* tetragonal Ba2RuPbO6 (space group P4/mmm, #123): PBE (remark: doubtful) density of states within about 0.2 eV of the Fermi energy 0.193 states/eV per atom, near-E_F spin polarization -35.50 %
* hexagonal HfTiO4 (space group P63, #173): PBEsol+U theoretical direct band gap 4.401 eV
* triclinic HfZrCl8 (space group P-1, #2), -1.2% biaxial strain in the (100) plane: PBE+D3(BJ) maximum distance from Cl to its first-shell neighbors 2.675 angstrom, strain perpendicular to the (100) plane 1.381 %
* 1T-NbTe2 (space group P-3m1, #164), +3% biaxial strain in the (0001) plane, other dimensions held: PBE+D3(BJ) (remark: without LO-TO splitting) highest optical phonon frequency at Γ 246 cm^-1 [expt.: unstrained NbTe2 (monoclinic distorted 1T, C2/m): highest zone-centre phonon 254.1 cm⁻¹ (Raman spectroscopy)]
* cubic CaMg4La (space group F-43m, #216): PBE+U volume per atom 28.3 Å³ per atom
* cubic MgZnGa4O8 (space group F-43m, #216): SevenNet-0+D3(BJ) (machine-learned potential) speed of sound (longitudinal, polycrystalline) 6.823 km/s, isotropic aggregate V_S 3.438 km/s, Debye temperature from elastic constants 522.6 K
* monoclinic MgZnSn2O6 (space group Pm, #6), +1.5% uniaxial strain along [010], other dimensions held: PBEsol CBM effective mass 0.14 m_0
* trigonal CoIr2Si6 (space group P-3m1, #164): PET-OMat-S (machine-learned potential) enthalpy of formation -0.46 eV per atom
* cubic FeAl (space group Pm-3m, #221), -0.8% biaxial strain in the (001) plane: PBE crystallographic density D_x 5.839 g/cc, average distance from each atom to its closest neighbor 2.483 angstrom, minimum first-shell distance around Al 2.483 angstrom, maximum distance from Al to its first-shell neighbors 2.483 angstrom, strain perpendicular to the (001) plane 0.853 % [expt.: unstrained FeAl (Pm-3m): density 5.56 g/cm³]
* pyrochlore Cd2Ta2O7, +4.5% biaxial strain in the (110) plane: HSE06@PBE theoretical direct band gap 3.685 eV
* RbAsF6 (space group R-3), -1.6% uniaxial strain along [0001]: PBE+D3 (remark: doubtful: this method may have relaxed the cell to another structure than the given one) volume per atom 16.2 Å³ per atom
* Sr2HfRuO6 (space group C2/m), -1% biaxial strain in the (100) plane: PBEsol volume per atom 12.5 Å³ per atom
* Cu2InGaO4 (space group P2/m), -2% uniaxial strain along [100]: PET-MAD-S 1.6 (machine-learned potential) (remark: without LO-TO splitting) highest optical phonon frequency at Γ 690 cm^-1
* trigonal Ga2PAs (space group P3m1, #156): PET-OMat-S (machine-learned potential) volume per atom 22.3 Å³ per atom
* tetragonal RhPtAl2 (space group P4/mmm, #123): PBEsol wavenumber of the lowest-lying optical phonon at the Brillouin zone centre (negative if imaginary) 103.1 cm^-1
* tetragonal Ge2N2O (space group I4/mmm, #139), at 4.5 GPa: PBEsol volume per atom 12.9 Å³ per atom [expt.: Ge2N2O (Cmc21) at ambient pressure: volume 13.68 Å³/atom (diffraction)]